formula & space group & case & functional & ionization potential [eV] & experiment \\
\hline
ordered GeS0.5Se0.5 & P2_1/c, #14 & atomically thin sheet, 2-layer stack & HSE12 & 5.26 & GeS0.5Se0.5 (alloy, Pnma): ionisation energy 5.6 eV (XPS) \\
AgPbI3 & Cmc21 & sheet, 1 layer & HSE12s & 7.01 & - \\
Ag3BrI2 (010) & Imm2, #44 & film thickness 13.5 Å & LDA & 5.99 & - \\
K2SCl4Br2 (101) & I4/m, #87 & film thickness 22.7 Å & PBEsol+D3(BJ) & 6.18 & - \\
PdLi2Br6 & P-31m, #162 & atomically thin sheet, layer number N = 1 & vdW-DF2 & 7.38 & - \\
SnCs2Cl4Br2 (100) & I4/mmm, #139 & film thickness 3.8 Å & HSE06 & 7.52 & - \\
lithium hafnium chloride (Li2HfCl6) & - & substitutional Br on the Cl site in a sheet, 1 in every 24 substituted & HSE06 & 8.77 & - \\
ordered Sc0.5Ga0.5N (10-10) & R-3m, #166 & film thickness 3.6 Å & PBEsol & 4.45 & - \\
CdClI & P21/m & sheet, 3 layers & MVS & 7.03 & - \\
PbO2 & Pnma & (001) surface, 5.6 Å film & PBEsol & 7.25 & - \\
HgTeCl & P-1, #2 & atomically thin sheet, 2-layer stack & r2SCAN+D3(BJ)+SOC & 5.55 & - \\
beta-SrHN (010) & - & film thickness 3.9 Å & HSE06 & 3.61 & - \\